{"formula": "Zn2HfSnO6", "sg": "R3, no. 146", "case": "-1.5% strain along the [0001] axis, no transverse cell relaxation", "xc": "PBE", "mean nearest-neighbour distance [Å]": 2.014, "minimum distance from Zn to its nearest neighbors [Å]": 1.994, "distance from zinc to the furthest atom in its first coordination sphere [Å]": 2.012}
{"formula": "MgZn2O3", "sg": "I-4m2, no. 119", "xc": "rigid-ion Morse (force field)", "lowest optical-branch frequency at the BZ center (negative for an imaginary mode) [1/cm]": 139.7}
{"formula": "Pb2SnCd2S5", "sg": "R3m, no. 160", "xc": "PET-MAD-S 1.6 (machine-learned potential)", "volume per atom [A^3/atom]": 23.6}
{"formula": "VNbO4", "sg": "Pmma", "case": "+1.5% uniaxial strain along [010]", "xc": "MACE-MPA-0 (machine-learned potential)", "volume per atom [A^3/atom]": 18.8}
{"formula": "manganese aluminum boride MAB phase", "sg": "Cmmm, no. 65", "xc": "PBE", "volume per atom [A^3/atom]": 9.1, "expt.": "volume = 9.35 Å³/atom (diffraction)"}
{"formula": "CaMg2Sb2", "sg": "P-3m1, no. 164", "case": "under uniaxial strain of +1.2% in the [1-100] direction", "xc": "PBE", "remark": "doubtful", "mean clamped-ion dielectric constant": 10.71, "directionally averaged long-wavelength refractive index": 3.272}
{"formula": "ZrSi3O8", "sg": "Fmm2, no. 42", "case": "-1.5% (100) biaxial strain", "xc": "r2SCAN", "energy relative to the unstrained structure [meV per atom]": 4.418, "mean biaxial stress (tension positive) [GPa]": -1.978}
{"formula": "zircon (ZrSiO4)", "case": "under uniaxial strain of -4.5% in the [110] direction", "xc": "r2SCAN", "lowest optical-branch frequency at the BZ center (negative for an imaginary mode) [1/cm]": 126.0, "mean clamped-ion dielectric constant": 3.890, "directionally averaged long-wavelength refractive index": 1.972, "expt.": "unstrained ZrSiO4 (zircon, I41/amd): electronic permittivity = 3.84 (at optical frequencies, approximate), refractive index = 1.94 (at 589 nm, mean over optical directions)"}
{"formula": "InBPSb", "sg": "Pmm2, no. 25", "xc": "PBEsol", "N(E) within ~0.2 eV of E_F [states/eV per atom]": 0.436, "average Fermi velocity [10⁵ m/s]": 6.943}
{"formula": "TaNbO5", "sg": "Pm, no. 6", "case": "under uniaxial strain of -1% in the [001] direction", "xc": "PET-OMat-S (machine-learned potential)", "energy relative to the unstrained structure [meV per atom]": 0.598, "uniaxial stress σ (positive in tension) [GPa]": -1.220}
{"formula": "Sn2GeSiO8", "sg": "Pm, no. 6", "case": "+1.5% (001) biaxial strain", "xc": "LDA", "average electron effective mass [m₀]": 0.22}
{"formula": "BaAl2SnO6", "sg": "I-42m, no. 121", "xc": "PBEsol", "volume per atom [A^3/atom]": 11.0}
{"formula": "Sn3PbSe2Te2", "sg": "I4/mmm, no. 139", "case": "-3% (001) biaxial strain", "xc": "PBE+SOC", "energy relative to the unstrained structure [meV per atom]": 23.99, "mean biaxial stress (tension positive) [GPa]": -4.503}
{"formula": "BaSbCl", "sg": "Cc, no. 9", "case": "under uniaxial strain of +1.5% in the [010] direction", "xc": "SevenNet-0+D3(BJ) (machine-learned potential)", "remark": "doubtful: it relaxed to a cell whose proportions differ from the given one's by over 8%; without LO-TO splitting", "highest phonon wavenumber at q = 0 (without LO–TO splitting) [1/cm]": 177}
{"formula": "Cd4HgSe5", "sg": "P3m1, no. 156", "case": "ordering with P3m1 symmetry, 20% of pairs unlike", "xc": "r2SCAN", "formation enthalpy [eV atom⁻¹]": -0.65}
{"formula": "NiFe", "sg": "Pm-3m, no. 221", "xc": "PW91", "N(E) within ~0.2 eV of E_F [states/eV per atom]": 1.486, "average Fermi velocity [10⁵ m/s]": 2.687, "spin polarization around the Fermi energy [%]": -78.33, "largest local magnetic moment (spin contribution) [Bohr magnetons]": 2.622, "expt.": "NiFe (alloy, Fm-3m): ordered moment = 2.6 μB (for Fe, neutron diffuse scattering)"}
{"formula": "Pb2ZrTiO6 (PZT 50/50)", "sg": "Pmm2, no. 25", "case": "under uniaxial strain of -2% in the [001] direction", "xc": "LDA", "remark": "doubtful", "harmonic mean of the directional hole effective masses [m₀]": 0.529}
{"formula": "BSb (boron antimonide)", "sg": "P6_3/mmc, no. 194", "xc": "rev-vdW-DF2", "volume per atom [A^3/atom]": 23.3}
{"formula": "LaYGa2O6", "sg": "P4/mmm, no. 123", "xc": "PBE", "remark": "doubtful", "harmonic mean of the directional hole effective masses [m₀]": 1.957}
{"formula": "In2PSb", "sg": "R3m", "xc": "PBEsol", "lowest optical-branch frequency at the BZ center (negative for an imaginary mode) [1/cm]": 26.60}
{"formula": "Cu2In2HfSnO8", "sg": "Imm2, no. 44", "xc": "MS2", "total magnetic moment per atom [μ_B/atom]": 0.03}
{"formula": "TaW3CN3", "sg": "Cm, no. 8", "xc": "PET-OMAD-S (machine-learned potential)", "volume per atom [A^3/atom]": 12.2}
{"formula": "HfZrO4", "sg": "P-4m2", "case": "+1.5% biaxial strain in the (001) plane, other dimensions held", "xc": "PBEsol", "lowest optical-branch frequency at the BZ center (negative for an imaginary mode) [1/cm]": 44.95, "mean clamped-ion dielectric constant": 5.371}
{"formula": "SnS2 (tin disulfide)", "case": "two-dimensional (2D) nanosheet, under an in-plane biaxial strain of +1.5%", "xc": "PBEsol", "valence band maximum below the vacuum level [eV]": 6.87}